DFT results

tetragonal H₅IrSr₂ (#107), uniaxial ε_[001] = +3.6%, ε_⊥ = 0; evGW@r2SCAN; calculated min. direct gap 1.974 eV
monoclinic InNbO₄ (#12), in the GaNbO₄ lattice; HSE; calculated min. direct gap 5.520 eV
Ga2AlAs3 (C222); evGW@r2SCAN; calculated min. direct gap 1.859 eV
CsCuCdSe2 (Cmme); r²SCAN; calculated min. direct gap 2.264 eV
orthorhombic KNbO₃ (#38), +1.2% (001) biaxial strain; LDA; calculated min. direct gap 2.852 eV
Mg2ZnS3 (P-3m1); B3LYP; calculated min. direct gap 3.599 eV
monoclinic CuNbO₃ (#12), +3% (100) biaxial strain; HSE; calculated min. direct gap 2.435 eV; strain energy 8.095 meV atom⁻¹; mean biaxial stress (tension positive) 3.127 GPa; vs expt.: unstrained CuNbO3 (C2/m): smallest direct gap = 2.09 eV (powder, diffuse reflectance)
monoclinic Mg₄Se₃Te (#8), ε_[010] = -0.5%, uniaxial; GGA-PBEsol; calculated min. direct gap 1.913 eV
MgY2F8 (C2/m), +3% uniaxial strain along [010]; revPBE0; calculated min. direct gap 10.44 eV
GaBAs2 (P3m1), +1.2% biaxial strain in the (0001) plane; HSE; calculated min. direct gap 0.786 eV
orthorhombic Cl₃Cs₂FH₂ (#42), uniaxial ε_[100] = +2.4%, ε_⊥ = 0; M06-SX; calculated min. direct gap 6.041 eV
InAlSb2 (R3m), +1.6% uniaxial strain along [11-20]; GGA-PBEsol; calculated min. direct gap 0.250 eV
monoclinic S₆Te₂Zr (#12), (001)-plane biaxial strain: -3%, cell clamped out of plane; r2SCAN0; calculated min. direct gap 1.999 eV
rhombohedral CdInPTe (#160); HSE; calculated min. direct gap 0.563 eV
Na2MgSiSe4 (I-42m); HSEsol; calculated min. direct gap 3.224 eV
orthorhombic O₃PtSr (#74); HSE; calculated min. direct gap 1.400 eV